Benchmark for X2-Lu2SiO5

Volume
- calculated, r²SCAN+rVV10: 12.62 Å³/atom
- calculated, r2SCAN meta-GGA: 12.8 Å³/atom
- calculated, HSE06 hybrid DFT: 12.98 Å³/atom
- expt.: 12.86 Å³/atom (293 K, diffraction)

Density
- calculated, r²SCAN+rVV10: 7.53 g/cm³
- calculated, r2SCAN meta-GGA: 7.42 g/cm³
- calculated, HSE06 hybrid DFT: 7.33 g/cm³
- expt.: 7.4 g/cm³

Bulk modulus
- calculated, r2SCAN meta-GGA: 110 GPa
- calculated, r²SCAN+rVV10: 102 GPa
- expt.: 135 GPa
- expt.: 113 GPa (polycrystal, 295 K, impulse excitation)

Poisson's ratio
- calculated, r2SCAN meta-GGA: 0.24
- expt.: 0.24 (polycrystal, 295 K, impulse excitation)

Shear modulus
- calculated, r²SCAN+rVV10: 69 GPa
- calculated, r2SCAN meta-GGA: 68 GPa
- expt.: 71 GPa (polycrystal, 295 K, impulse excitation)

Band gap
- calculated, r2SCAN meta-GGA: 5.02 eV
- calculated, HSE06 hybrid DFT: 6.25 eV
- calculated, DD-r²SCANH with spin-orbit coupling: 7.71 eV
- calculated, r²SCAN+rVV10: 4.99 eV
- expt.: 6.6 eV (optical gap, 8 K)